According to LAK, HfZrRh2As2 [R3m] (on the lattice of HfZrRh2Sb2) has a calculated band gap E_g of 0.4 eV.
At the r2SCAN+SOC level, Ti2ZrZn [P4mm] shows a calculated band gap E_g of 0.0 eV.
At the TASK level, ordered Hg₀.₂Zn₀.₈S₀.₆Te₀.₄ [Imm2] shows a calculated band gap E_g of 1.4 eV.
At the vdW-DF-cx level, NbNaSe₃ [R-3] shows a calculated band gap E_g of 0.9 eV.
According to r2SCAN+D3(BJ), NaICl₂ [C2/c] (+2% biaxial (001) strain at constant perpendicular cell length) has a calculated band gap E_g of 1.9 eV.
At the PBEsol level, LaGaSe2 [P21] (at 2 GPa) shows a calculated band gap E_g of 0.5 eV.
According to PBEsol, InRhNbLi [F-43m] has a calculated band gap E_g of 0.6 eV.
At the HSE06 level, WC-type TaC ([11-20], [1-100] shear strain component = +3.38%) shows a calculated band gap E_g of 0.0 eV.
At the r²SCAN level, GaCo₂Nb₂Sb [I-42d] shows a calculated band gap E_g of 1.0 eV.
At the r2SCAN50 level, Pb₂MgS₂Se [I4/mmm] (8 GPa) shows a calculated band gap E_g of 3.2 eV.
At the BEEF-vdW level, AgKCsSb [P2₁/m] (biaxial ε_∥ = -1.2%, (001) plane) shows a calculated band gap E_g of 1.2 eV.
At the DD-r2SCANH level, SrLi₂S₂ [P-3m1] (at the lattice parameters of Li₂SrSe₂) shows a calculated band gap E_g of 5.2 eV.
At the HSE06+D3(BJ) level, InAlSe3 [C2/m] shows a calculated band gap E_g of 1.7 eV.
According to HSE06, ordered TiPtAuIn₀.₅Al₀.₅ [P-4m2] has a calculated band gap E_g of 0.0 eV.
Experimentally, In0.5Al0.5P (zincblende random alloy, F-43m) has a smallest direct gap of 2.6 eV (film, low-temperature optical absorption). According to HSE06, CuPt-ordered InAlP2 [R3m] (at 4 GPa) has a calculated band gap E_g of 2.0 eV.
At the MN15-L level, IrPbNaH₆ [P3m1] shows a calculated band gap E_g of 2.3 eV.
At the HISS+SOC level, CdSn3TeSSe2 [Amm2] (on the lattice of CdZn3TeSSe2) shows a calculated band gap E_g of 0.0 eV.
Experimentally, As2O3 (phase not stated) has a band gap of 4.0 eV (approximate value). At the HSE06 level, As2O3 [Fdd2] shows a calculated band gap E_g of 4.7 eV.
According to LDA, ScY₂MgAs [P4/mmm] has a calculated band gap E_g of 0.0 eV.
As measured, TiMgO3 (geikielite, R-3) has a band gap of 3.7 eV. At the r2SCAN+D3(BJ)-ATM level, LiNbO3-type TiMgO₃ shows a calculated band gap E_g of 3.9 eV.
According to RS-DDH, SrLi2GeS2Se2 [C2] (+2% biaxial strain in the (001) plane, other dimensions held) has a calculated band gap E_g of 3.1 eV.
According to DD-r2SCANH+SOC, Ni₄ZrTi₂Sb₄ [I-42m] ([100], [001] shear strain component = +3%) has a calculated band gap E_g of 0.9 eV.
At the HSE06 level, RuTa₅ [C2/m] (ε_[010] = -1.5%, uniaxial) shows a calculated band gap E_g of 0.0 eV.
According to HSE06, Pb₂MgS₃ [Immm] has a calculated band gap E_g of 1.2 eV.
At the HSE06 level, AgPd₃ [C2/m] shows a calculated band gap E_g of 0.0 eV.
At the r²SCAN level, Hf2Pb [I4/mcm] shows a calculated band gap E_g of 0.0 eV.
At the LAK level, GaW₄C₂As [P-6m2] shows a calculated band gap E_g of 0.0 eV.
At the PBEsol level, PbZnAs₂ [R3m] shows a calculated band gap E_g of 0.0 eV.
According to vdW-DF3-opt1, Ba3In2WO9 [P-3m1] has a calculated band gap E_g of 2.6 eV.
At the mTASK level, ScLiS₂ [I4₁/amd] shows a calculated band gap E_g of 2.6 eV.
Experiment gives Nb2SnO6 (C2/c) an optical gap of 2.3 eV (powder, diffuse reflectance). According to optB88-vdW, Nb₂SnO₆ [C2/c] has a calculated band gap E_g of 1.8 eV.
According to revPBE0, ZrSrAs₂O₈ [C2/m] (4 GPa) has a calculated band gap E_g of 6.4 eV.